orthorhombic CaO3 (Aea2), under biaxial strain of +1.5% in the (001) plane, other dimensions fixed | DFT-PBEsol | minimum optical phonon frequency ω_min at the Γ point (imaginary modes negative) 88.77 1/cm | average ε_∞ 3.238 | n_avg (long-wavelength limit, mean over directions) 1.800
cubic WCr2 (Fd-3m) | SCAN+rVV10 | V/N 12.6 Å³ per atom
V3Cu (Cmmm), at 20 GPa | DFT-HSE06 | V/N 11.6 Å³ per atom
trigonal Nb4CN3 (P-3m1) | r2SCAN-L | mean density of states in a window of roughly ±0.2 eV centred on E_F 0.309 states/eV per atom
monoclinic GeTiO4 (Cc), under biaxial strain of +2% in the (100) plane, other dimensions fixed | GW (G0W0 from r2SCAN) | calculated direct gap E_g,dir 7.121 eV
hexagonal CdTe, uniaxial strain ∥ [0001]: +0.5% | DFT-HSE06 (remark: without LO-TO splitting) | highest optical phonon frequency at Γ 140 1/cm; vs experimental value: unstrained CdTe (F-43m): highest zone-centre phonon = 141 cm⁻¹ (Raman scattering)
MoO3-II (P21/m), uniaxial strain ∥ [001]: +0.75% | HISS+SOC | calculated energy band gap 3.89 eV; vs experimental value: unstrained MoO3 (α): band gap = 3.0 eV (approximate, reported values vary from 2.7 to 3.2 eV)
monoclinic K2CaIBr3 (Cm), uniaxial strain ∥ [010]: +3% | MS0 | calculated energy band gap 4.51 eV
monoclinic Fe2NiPd (C2/m) | DFT-HSE06 | calculated energy band gap 0.00 eV
monoclinic MnVCo6Ga4 (C2/m) | GAM (remark: doubtful) | V/N 12.0 Å³ per atom
BaScAl (I4/mmm) | PET-OMAD-S (machine-learned potential) | bulk elastic modulus 31 GPa
tetragonal HfZr2VN4 (I4/mmm) | PBEsol+DMFT (remark: not the ground state) | largest long-lived d-shell local moment in the paramagnetic state 2.087 μB | largest instantaneous d-electron local moment 2.490 μB
chalcostibite CuSbS2, under biaxial strain of -1.5% in the (001) plane, other dimensions fixed | DFT-r2SCAN | average nearest-neighbor distance 2.315 Å | minimum first-shell coordination distance d_min of Cu 2.266 Å | maximum distance from Cu to its first-shell neighbors 2.292 Å
SbAsTeSe2 (Cm) | rVV10 (remark: doubtful) | conduction-band effective mass 0.12 m_e
monoclinic In3GaAlAs5 (Cm) | DFT-PBEsol | minimum optical phonon frequency ω_min at the Γ point (imaginary modes negative) 46.77 1/cm
rhombohedral CdHg3ZnTe5 (R3m) | DFT-PBEsol | ΔH_f -0.23 eV per atom
hexagonal Zr6NiGa2 (P-62m), at p = 4 GPa | DFT-PBEsol | calculated energy band gap 0.00 eV
Zn4SSe3 (P-43m) | MS0 | calculated energy band gap 1.94 eV
LuCoIrGe2 (I-4m2), +1.5% biaxial strain in the (001) plane, other dimensions held | PET-OMat-S (machine-learned potential) | minimum optical phonon frequency ω_min at the Γ point (imaginary modes negative) 77.54 1/cm
trigonal HfZrS2Te2 (P-3m1), under biaxial strain of +1% in the (0001) plane | rVV10 | minimum optical phonon frequency ω_min at the Γ point (imaginary modes negative) 25.23 1/cm
FeCuZn6 (P4/mmm) | DFT-r2SCAN (remark: not the ground state) | density ρ 8.091 g/cm^3 | average nearest-neighbor distance 2.645 Å | lattice parameter along the a axis 3.745 Å | lattice parameter c 7.487 Å | mean distance between the iron site and the 12 closest atoms 2.651 Å
tetragonal Hf4Ru (I4/m), at p = 6 GPa | DFT-PBEsol | minimum optical phonon frequency ω_min at the Γ point (imaginary modes negative) 70.12 1/cm
orthorhombic HfTa3Si2 (Fmm2) | r2SCAN+SOC | mean density of states in a window of roughly ±0.2 eV centred on E_F 0.529 states/eV per atom
trigonal In2AlP2As (P3m1) | RS-DDH | calculated energy band gap 1.58 eV
Hf3Ru2Ni (P4/mmm) | DFT-PBEsol | minimum optical phonon frequency ω_min at the Γ point (imaginary modes negative) 72.64 1/cm
monoclinic HgZn3Se2Te2 (Cm) | DFT-HSE06 | density ρ 6.098 g/cm^3 | average nearest-neighbor distance 2.542 Å | lattice parameter along the a axis 15.80 Å | b 4.261 Å | lattice parameter c 7.398 Å | conventional unit cell angle β 117.7 degrees
Sc2Zr2CoNiZn2 (I4mm), at 8 GPa | DFT-PBEsol | minimum optical phonon frequency ω_min at the Γ point (imaginary modes negative) 98.44 1/cm
TiGa (P4/mmm) | DFT-PBEsol | V/N 16.6 Å³ per atom
monoclinic GaSb3SeTe5 (Pm) | rVV10 | minimum optical phonon frequency ω_min at the Γ point (imaginary modes negative) 22.75 1/cm
Mg3Zn2Se5 (I-4m2), +3% uniaxial strain along [110], other dimensions held | DFT-r2SCAN | minimum optical phonon frequency ω_min at the Γ point (imaginary modes negative) 51.63 1/cm | average ε_∞ 5.012 | n_avg (long-wavelength limit, mean over directions) 2.239
rhombohedral AuBiS2 (R-3m) | WC | conduction-band effective mass 0.23 m_e
monoclinic Sc3IrPt2 (C2/m) | DFT-r2SCAN | V/N 17.3 Å³ per atom